First-principles data

When TaWMo2Te8 (P3m1) is calculated with LDA, the DOS within ~0.4 eV of EF is 0.269 states/eV per atom.
When Ge3 Se2 Sn1 Te2 (C2/m, no. 12) is calculated with r2SCAN, the average volume per atom is 25.9 A^3/atom.
We ran r2SCAN on a two-dimensional crystal of Ge1 S1 (uniaxial Δa/a0 = +1.5%, with a the shortest lattice vector) (remark: without LO-TO splitting) and found that its highest optical phonon frequency at Γ is 360 cm^-1.
When L12 NbRu₃ (Pm3̄m, no. 221) (at a pressure of 2.5 GPa) is calculated with PBEsol (remark: without LO-TO splitting), the highest optical phonon frequency at Γ is 214 cm^-1.
We ran EAM (force field) on Co1 Fe6 Pt1 (P4/mmm, no. 123) and found that its elastic stiffness c44 is 129.6 GPa.
When a two-dimensional crystal of In1 Se1 is calculated with LDA, the conduction-band effective mass is 0.17 m0.
When Fe3CoPdNi (P4mm) is calculated with PBEsol, the DOS within ~0.2 eV of EF is 1.116 states/eV per atom, the degree of spin polarisation around EF is -73.10 % and the maximum local spin moment is 2.929 Bohr magnetons.
When Al2 In1 Sb3 (I4̄m2, no. 119) is calculated with PBEsol (remark: without LO-TO splitting), the highest optical phonon frequency at Γ is 322 cm^-1.
We ran PBEsol on Sc3Ti2N3O4 (Immm) and found that its cell parameter a is 3.585 Å, its cell parameter along the b axis is 3.922 Å, its c-axis length is 18.93 Å, its density ρ is 4.200 g/cc and its mean nearest-neighbor separation is 1.961 Å.
We ran PW91 on a two-dimensional crystal of Au1 In1 Te2 and found that its work function Φ is 4.33 eV.
We ran SevenNet-0 (machine-learned potential) on Cs2LiLaF6 (Fm-3m) and found that its Voigt–Reuss–Hill shear modulus is 9.18 GPa, its VRH Young's modulus is 25.19 GPa, its elastic stiffness c11 is 36.32 GPa, its elastic stiffness c12 is 31.06 GPa, its elastic stiffness c44 is 19.72 GPa and its ν (Hill average) is 0.372.
When Co1 Li1 Nb1 Zr1 (Pmm2, no. 25) is calculated with SevenNet-l3i5 (machine-learned potential) (remark: doubtful: it relaxed to a cell whose proportions differ from the given one's by over 8%), the formation energy from the elements is 0.18 eV atom⁻¹.
We ran PBE on Ba1 Mg1 O6 Ti2 (R3m, no. 160) and found that its calculated VBM–CBM gap is 2.67 eV.
When Ga2Al3 (Immm) is calculated with r2SCAN, the DOS within ~0.2 eV of EF is 0.362 states/eV per atom.
We ran r2SCAN+D3(BJ)-ATM on As8 Ge3 Sn3 (R3̄m, no. 166) (at a pressure of 1 GPa) and found that its average volume per atom is 23.8 A^3/atom.
When Lu1 O7 Si2 Y1 (C2, no. 5) is calculated with r2SCAN, the conduction-band effective mass is 0.52 m0.
When Pt1 Sn1 Te4 (P2/m, no. 10) (-3% (010) biaxial strain) is calculated with rev-vdW-DF2, the cell parameter a is 5.349 Å, the cell parameter along the b axis is 4.249 Å, the c-axis length is 7.078 Å, the density ρ is 8.507 g/cc, the mean nearest-neighbor separation is 2.765 Å and the distance from tin to the closest atom in its first coordination shell is 2.910 Å.
We ran PBE on Na1 Nb1 O3 (Amm2, no. 38) (remark: doubtful) and found that its reciprocal of the direction-averaged inverse hole effective mass is 1.605 m0.
When Co6 Ge6 Mg1 (P6/mmm, no. 191) (+3% (0001) biaxial strain) is calculated with PET-OMAD-S (machine-learned potential), the average volume per atom is 13.3 A^3/atom. Measurements on unstrained Co6 Ge6 Mg1 (P6/mmm) find a volume of 13.27 Å³/atom (diffraction).
When Hf1 O4 Zr1 (P4̄m2, no. 115) (-1.5% (001) biaxial strain) is calculated with LDA (remark: without LO-TO splitting), the highest optical phonon frequency at Γ is 697 cm^-1.
We ran PET-OMat-S (machine-learned potential) on Cd2 S1 Se2 Zn1 (Imm2, no. 44) and found that its formation energy from the elements is -0.65 eV atom⁻¹.
When rock-salt TiN is calculated with PBEsol, the DOS within ~0.2 eV of EF is 0.401 states/eV per atom and the mean Fermi velocity ⟨vF⟩ is 7.385 10⁵ m/s.
When BaSi6 (Cmcm) is calculated with PBE+D3, the average volume per atom is 19.6 A^3/atom. In experiments on it, the volume is 19.84 Å³/atom (293 K, diffraction).
We ran PBEsol on A15 Nb₃Al (Pm3̄n, no. 223) and found that its average volume per atom is 17.0 A^3/atom.